According to SOGGA11, LiSrHfNbO6 (F-43m) has a volume of 13 Å³/atom.

According to vdW-DF-cx, O₂BrF (Cc, no. 9) (under 3 GPa) has a volume of 13 Å³/atom.

At the r²SCAN+D3(BJ) level, C₆H₁₂N₂S₄ (P1̄, no. 2) (under 4 GPa) shows a volume of 9 Å³/atom.

At the r²SCAN+D3(BJ) level, Hf3S5Te (P3m1) (+3.6% biaxial strain in the (0001) plane) shows a volume of 25 Å³/atom.

According to SevenNet-0 (machine-learned potential), Mg₃Al₂P₄ (C2/c, no. 15) has a volume of 20 Å³/atom.

According to GGA-PBEsol, Ir₅Pt (Cmmm, no. 65) has a volume of 14 Å³/atom.

In experiments on ZrRuSi (P-62m), the volume is 15.78 Å³/atom (diffraction). According to HSE06 hybrid DFT, ZrRuSi (Pnma, no. 62) has a volume of 16 Å³/atom.

In experiments on NiS (P63/mmc), the volume is 13.71 Å³/atom (300 K, diffraction). At the DFT-LDA level, hexagonal NiS shows a volume of 12 Å³/atom.

According to r²SCAN+D3(BJ), Sc₂H₂FBr₃ (P3m1, no. 156) has a volume of 17 Å³/atom.

At the MACE-MPA-0 (machine-learned potential) level, MnFe₂Al₃ (Cmmm, no. 65) (under 6 GPa) shows a volume of 12 Å³/atom.

According to r2SCAN meta-GGA, RhIn₃ (Pnma, no. 62) (under 4 GPa) has a volume of 20 Å³/atom.

According to r2SCAN meta-GGA, TiPdNiGa (F-43m) has a volume of 14 Å³/atom.

At the rVV10 level, TaPt2Se3Te3 (Cm) (at 8 GPa) shows a volume of 22 Å³/atom.

At the GGA-PBEsol level, In2Al4As5Sb (P3m1) shows a volume of 26 Å³/atom.

When TaSn2 (Fddd) is measured, the volume is 22.04 Å³/atom (diffraction). According to PET-OMAD-S (machine-learned potential), TaSn2 (P6422) has a volume of 20 Å³/atom.

At the r2SCAN meta-GGA level, ZrSn₅N₈ (R3̄m, no. 166) shows a volume of 13 Å³/atom.

As measured, PuSi (Pnma) has a volume of 21.85 Å³/atom (diffraction). According to HISS, PuSi (Fm-3m) (remark: not the ground state) has a volume of 26 Å³/atom.

According to PET-MAD-S 1.6 (machine-learned potential), BeAg₂SnTe₄ (Ama2, no. 40) has a volume of 31 Å³/atom.

According to r2SCAN meta-GGA, YAgTeSe (P2/m) has a volume of 27 Å³/atom.

At the r²SCAN+D3(BJ) level, C₄Cl₃CoO₄Ge (R3, no. 146) shows a volume of 19 Å³/atom.

According to PET-MAD-S 1.6 (machine-learned potential), TaRu₂ (P6₄22, no. 181) has a volume of 15 Å³/atom.

At the PET-OMat-S (machine-learned potential) level, AuInGeSe2S2 (C2) (+1.6% uniaxial strain along [100]) shows a volume of 26 Å³/atom.

According to r2SCAN meta-GGA, ZrAu4 (I4/m) has a volume of 18 Å³/atom.

At the GGA-PBEsol level, Sc₂Cu₆Ge (C2/m, no. 12) (uniaxially strained by -1.5% along [100]) shows a volume of 14 Å³/atom.

At the GGA-PBEsol level, In₃Ga₃NP₄As (P1, no. 1) ((010)-plane biaxial strain: -0.75%) shows a volume of 21 Å³/atom.

In the lab, unstrained Bi2WO6 (C2/m) shows a volume of 14.40 Å³/atom (diffraction). According to GGA-PBEsol, Bi₂WO₆ (C2/m, no. 12) (uniaxially strained by -4.5% along [010]) has a volume of 14 Å³/atom.

According to N12, Cu2BiAlSe4 (I-42m) has a volume of 24 Å³/atom.

At the GGA-PBEsol level, SrCd₆ZnAg₃ (Amm2, no. 38) shows a volume of 21 Å³/atom.

According to r2SCAN meta-GGA, LiNbIrAl (P4̄2m, no. 111) has a volume of 15 Å³/atom.

According to r²SCAN+D3(BJ), ZnSnN₂ (R3m, no. 160) (initialized in the R3m phase) has a volume of 13 Å³/atom.

According to SCAN, B₅SbAs₄ (R3m, no. 160) has a volume of 15 Å³/atom.

Measurements on unstrained UCdO4 (Cmmm) find a volume of 14.09 Å³/atom (diffraction). At the r²SCAN+SOC level, rhombohedral UCdO₄ ((0001)-plane biaxial strain: +3%) shows a volume of 13 Å³/atom.